First-principles data

Mo2C in Pbcn, (001) surface, 7.8 Å film by DFT (PBE) → density of states within about 0.2 eV of the Fermi level 0.757 states/eV per atom
ordered InP0.5As0.5 in No. 115, neutral missing P atom, 32-site supercell by DFT (PBEsol) → theoretical widest gap near the Fermi level 0.466 eV, theoretical gap between filled and empty levels 0.000 eV
PbLi2Sn (110) surface in No. 225, 5.0 Å thick layer by WC (remark: doubtful: it includes the strain energy of another functional's geometry) → surface energy 0.54 J/m2
Ni2TlSe2 in No. 139, S replacing Se, 1 of 10 replaced by DFT (PBE) → density of states within about 0.4 eV of the Fermi level 0.949 states/eV per atom
B1 indium monophosphide (001) surface, 11.1 Å thick layer by DFT-LDA → density of states within about 0.2 eV of the Fermi level 0.523 states/eV per atom
VPtNi (010) surface in No. 44, 11.0 Å thick layer by DFT (PBE) → work function 4.55 eV
Y2ZnS4 thiospinel by DFT (PBEsol) → bulk modulus 73 GPa
Li2AgCl3 (010) surface in No. 71, 7.9 Å thick layer by DFT (PBE) → electron affinity 2.54 eV
vanadium(IV) oxide(R), Fe replacing vanadium, doped at 1 in 8, biaxially strained by +1.6% in the (001) plane by DFT (PBEsol) (remark: doubtful) → substitution energy 3.01 eV
GaAlWO6 in No. 113 by DFT (PBE) → volume 10.4 Å³/atom
Ga2AlPAs2 in No. 8 by DFT (r2SCAN) → shortest distance between two atoms 2.365 Å
Mo3Al (010) surface in No. 71, 4.4 Å thick layer by r2SCAN+rVV10 (remark: doubtful: it includes the strain energy of another functional's geometry) → surface energy 2.79 J/m2
IrCu (11-20) surface in No. 166, 6.7 Å thick layer by vdW-DF-cx → density of states within about 0.2 eV of the Fermi level 1.372 states/eV per atom
D019 MoCo3 (0001) surface in No. 194, 6.1 Å thick layer by DFT (PBE) → work function 4.98 eV
GeI2 (germanium(II) iodide), sheet by DFT (PBE) → ionization potential 5.97 eV
ordered Cd0.5Zn0.5S in No. 156 by HSE03 → theoretical band gap 2.37 eV
ordered Hf0.8Ti0.2N in No. 139, neutral missing Hf atom (site 2 of 2), 50-atom supercell, elemental reference states by DFT (r2SCAN) (remark: doubtful: it includes the strain energy of another functional's geometry) → formation energy 1.70 eV
ordered Mg0.5Zn0.5Te in No. 8 by HSE06@PBE → theoretical band gap 2.19 eV
ordered Ga0.5Al1.5O3 in No. 146, neutral missing Al atom (site 2 of 3), 40-site supercell by WC → net spin moment of the cell 3 μB, largest spin moment on one atom 0.418 μB
WMo2Ge4Si2 (001) surface in No. 12, 12.5 Å thick layer by DFT (PBEsol) → density of states within about 0.2 eV of the Fermi level 0.474 states/eV per atom
HfZrCN in No. 160, neutral missing Hf atom, 28-site supercell by DFT (PBE) → density of states within about 0.4 eV of the Fermi level 0.171 states/eV per atom
FeBiI (100) surface in No. 31, 3.7 Å thick layer by DFT (PBE) → magnetic moment 0.83 μB/atom
TaTiC2 in No. 123 by DFT (PBEsol) → formation energy -0.87 eV/atom
alpha-cristobalite SiO2 in P41212, (001) surface, 7.0 Å film by DFT (PBEsol) → mean distance to the nearest neighbour 1.594 Å, distance between the film's outermost nuclei 6.080 Å, shortest distance between two atoms 1.529 Å
ordered AlP0.2As0.8 (11-20) surface in No. 160, 8.0 Å thick layer by MACE-MPA-0 (machine-learned potential) → surface energy 0.66 J/m2
TaMoC2 in P-6m2, N substituting for C, 1 in 24 by DFT (r2SCAN) → density of states within about 0.4 eV of the Fermi level 0.457 states/eV per atom
Zr3Ge3N8 in No. 5 by PET-OMat-S+D3(BJ) (machine-learned potential) → volume 12.7 Å³/atom
ordered Sn0.2Ge0.8Se0.2Te0.8 in No. 8, neutral Te-on-Ge antisite (site 3 of 4), 30-atom supercell, elemental reference states by r2SCAN+rVV10 (remark: doubtful) → formation energy 1.18 eV
ordered HfS0.75Te1.25, sheet by hybrid DFT (HSE06) (remark: doubtful: the step to a band edge, which was taken from another method's bands, may not hold here) → theoretical band gap 0.00 eV
Cs4SnTe3S in No. 160 by DFT (PBEsol) → formation energy -0.85 eV/atom
YScCl2 in P2/m, sheet, 1 layer by PBE+D3(BJ) → mean distance to the nearest neighbour 2.597 Å, height between the outermost atoms 6.177 Å, lattice constant a 3.582 Å, lattice constant b 6.064 Å
hexagonal lanthanum oxysulphide in No. 164 by DFT-LDA (remark: doubtful: it includes the strain energy of another functional's geometry) → formation energy -3.36 eV/atom [lab value: formation enthalpy -1724 kJ/mol, or -3.573 eV/atom (powder, average of compiled experimental values)]